First-principles data

| Compound | Space group | Case | lab value | Theory | Remark | Average volume per atom [Å³/atom] |
|---|---|---|---|---|---|---|
| orthorhombic VIr | - | -1% uniaxial strain along [100] | unstrained VIr (Cmmm): volume 13.67 Å³/atom (diffraction) | SevenNet-l3i5 (machine-learned potential) | doubtful: it relaxed to a cell whose proportions differ from the given one's by over 8% | 13.9 |
| Pb3HgSn2S6 | C2/m | - | - | GGA-PBEsol | - | 24.6 |
| BaThF6 | Fm-3m | - | - | r²SCAN+D3(BJ) | - | 28.1 |
| RbPbTlBr6 | P312 | - | - | DFT-LDA | - | 36.2 |
| CsYCdI6 | P312 | - | - | HSE | - | 51.2 |
| ZnIn2SnO6 | R3 | -1.2% uniaxial strain along [0001] | - | r²SCAN | - | 12.0 |
| LiPtF6 | R-3 | - | - | r²SCAN+D3(BJ)+SOC | - | 12.2 |
| AlB4N3P2 | R3m | -1% biaxial strain in the (0001) plane | - | r²SCAN | - | 9.0 |
| SrCdO2 | Pnma | - | - | SevenNet-0 (machine-learned potential) | - | 15.8 |
| cadmium silicon diphosphide | I-42d | -1% biaxial strain in the (001) plane | - | PET-OMat-S (machine-learned potential) | - | 21.5 |
| Zr6SnSi | Pm-3 | - | - | r²SCAN+SOC | - | 21.2 |
| BaPtZn | P6_3/mmc | +2% uniaxial strain along [11-20] | - | GGA-PBEsol | - | 25.2 |
| BaSrSe2O8 | R-3 | - | - | HSE | - | 16.1 |
| K2ZnSnSeTe3 | Cm | - | - | r²SCAN | - | 35.3 |
| LiRuBr4 | I-4 | - | - | HSE | - | 34.4 |
| Pt2Mo-type MoNi2 | Immm | -3% biaxial strain in the (001) plane | - | HSE | - | 11.5 |